Computed values

| Compound | Space group | System | Functional | Result | experimental value |
|---|---|---|---|---|---|
| cubic In2Au | Fm-3m | - | PBEsol | atomic volume 23 Å³/atom | volume 22.91 Å³/atom (diffraction) |
| A15 Nb3Os | Pm-3n | - | PBE | formation energy per atom -0.3 eV/atom | - |
| trigonal Cd2SrP2 | P-3m1 | - | HSEsol | computed band gap 1.5 eV | band gap 1.29 eV (a direct gap, at 298 K, by photoluminescence, on a powder) |
| B2NP | I-42d | +1.5% biaxial strain in the (110) plane, other dimensions held | GFN1-xTB (tight binding) | CBM effective mass 0.71 m0 | - |
| rock-salt titanium carbide | Fm-3m | pressure: 6 GPa | PET-OMAD-S (machine-learned potential) | bulk modulus B 290 GPa | TiC (NaCl structure, Fm-3m) at ambient pressure: bulk modulus 242 GPa (from elastic constants) |
| rhombohedral TiZrC | R3m | - | SevenNet-l3i5 (machine-learned potential) | formation energy per atom -0.7 eV/atom | - |
| AlTi2N MAX phase | - | ε_biax = +1.2% in the (0001) plane | r²SCAN | DOS within ~0.2 eV of E_F 0.455 states/eV per atom; energy relative to the unstrained structure 3.841 meV atom⁻¹; average in-plane stress (tensile positive) 4.023 GPa | - |
| galena (lead sulfide) | - | pressure: 4 GPa | PBEsol | computed band gap 0.0 eV | PbS (Fm-3m) at ambient pressure: band gap 0.41 eV (direct) |